tetragonal V4Mn5 intermetallic [I4/mmm] | PET-OMat-S (machine-learned potential) | formation energy: -0.18 eV per atom
Fe7Pt [I4/mmm] | HSE (remark: doubtful: it includes the strain energy of another functional's geometry) | formation energy: -0.14 eV per atom
wurtz-kesterite Ag2ZnSiS4, +0.5% uniaxial strain along [001] | B3PW91 | theoretical smallest direct gap: 3.370 eV; vs observed: unstrained Ag2ZnSiS4 (monoclinic, Pc): band gap 3.28 eV (direct)
triclinic MnGe2O5 [P-1] | HSE (remark: not the ground state) | theoretical band gap: 2.78 eV
orthorhombic DyTi2InGa3 intermetallic [Fmm2], +5.4% shear strain between [001] and [010] | GGA-PBEsol (remark: doubtful: the cells may be in different spin or electronic states, so their differences needn't come from the stated change) | energy relative to the unstrained cell: 4.681 meV/atom
beta-mercury sulfide, -3.6% uniaxial strain along [111] | DFT-LDA | volume: 24.0 Å³ per atom; vs observed: unstrained HgS (F-43m): volume 25.05 Å³/atom (diffraction)
monoclinic InB3NP3 [Pm], at 3 GPa | SOGGA | reflectance at 589 nm: 39.82 % | refractive index at 193 nm: 1.560 | extinction coefficient at 193 nm: 2.336
MoP2 [C2/m], +2.4% uniaxial strain along [001] | GGA-PBEsol | volume: 14.5 Å³ per atom
cubic barium strontium mercury germanide BaSrHgGe [F-43m], on the lattice of BaSrHgSn | sX-LDA (remark: doubtful: the gap is so narrow that the bands may be crossed or inverted) | theoretical smallest direct gap: 0.467 eV
cubic cesium sodium rhodium fluoride Cs2NaRhF6 [Fm-3m] | SG4 | theoretical band gap: 1.90 eV
cubic LiZrPdGa intermetallic [P-43m], on the lattice of LiZrPdAl | HSE | theoretical band gap: 0.00 eV
monoclinic C8H7PO2 [P2_1] | rVV10 (remark: doubtful) | hole mass (harmonic mean over directions): 8.969 m_e